First-principles data

Cu12Sb4S13 (I-43m, No. 217) was studied in DFT (PBE), where its formation energy from the elements equals -0.2 eV atom⁻¹. Experimentally, it has a formation enthalpy of -929.8 kJ/mol (powder, 298 K, EMF with a Cu+ solid electrolyte).
Within vdW-DF3-opt2, fluorite-type In2Au is found to have a formation energy from the elements of -0.2 eV atom⁻¹. As measured, it has a formation enthalpy of -18 kcal/mol (298.15 K).
CuBaSeF (P4/nmm, No. 129) was studied in rev-vdW-DF2, where its formation energy from the elements equals -2.1 eV atom⁻¹.
Within PBE+D3, Fe4O5 (Cmcm) (remark: D3 may have made this false) is found to have a formation energy from the elements of -1.1 eV atom⁻¹.
red bronze Mo3KO9 was studied in vdW-DF-cx, where its formation energy from the elements equals -2.1 eV atom⁻¹.
Within PBE0, CuCa2O3 (Immm, No. 71) is found to have a formation energy from the elements of -2.3 eV atom⁻¹.
Within revPBE, Cu2SnS3 (Cc) is found to have a formation energy from the elements of -0.3 eV atom⁻¹. When Cu2SnS3 (Cc) is measured, the formation enthalpy is -263.8 kJ/mol (powder, measured enthalpy of 2CuS + SnS reaction).
Within DFT (PBE), ThOS (P4/nmm, No. 129) is found to have a formation energy from the elements of -3.0 eV atom⁻¹.